Simulation summary

compound & symmetry & system & measured & theory & remark & result \\
\hline
tetragonal Ga$_2$HgTe$_4$ & I$\bar{4}$, tetragonal & - & - & GGA-PBE & doubtful & average high-frequency dielectric constant 11.62; n$_{avg}$ (long-wavelength limit, mean over directions) 3.409 \\
2H-SiC & P6$_3$mc, hexagonal & - & SiC (β (cubic), F-43m): bulk modulus = 224 GPa & MEAM (force field) & - & bulk elastic modulus 229 GPa \\
tetragonal RuSrO$_3$ & I4/mcm, tetragonal & - & RuSrO3 (Pnma): volume = 12.08 Å³/atom (diffraction) & SevenNet-0 (machine-learned potential) & - & volume 12.5 Å³/atom \\
tetragonal Pb$_3$Sn & P$\bar{4}$m2, tetragonal & on the lattice of GePb3 & - & GGA-PBE & doubtful & mean magnitude of the group velocity on the Fermi surface 6.661 10⁵ m/s \\